With WC, we obtain for ScAg$_{4}$ in No. 87 an electronic DOS in a window of about ±0.2 eV centered on the Fermi energy of 0.352 states/eV per atom.

With DFT (PBEsol), we obtain for Hf$_{3}$ScN$_{4}$ in No. 65 (lattice parameters set to ScTi$_{3}$N$_{4}$ values) a resistivity ρ at 300 K of 7 μΩ·cm.

Calculations on InGa2BP4 in R3m with PET-OMat-S (machine-learned potential) (remark: without LO-TO splitting) yield a highest phonon wavenumber at q = 0 (without LO–TO splitting) of 707 cm^-1.

In the lab, ZnCd2Se3 (alloy, P63mc) shows a band gap of 1.99 eV (295 K, photoluminescence). With CAM-B3LYP, we obtain for ZnCd$_{2}$Se$_{3}$ in No. 44 a calculated bandgap of 4.1 eV.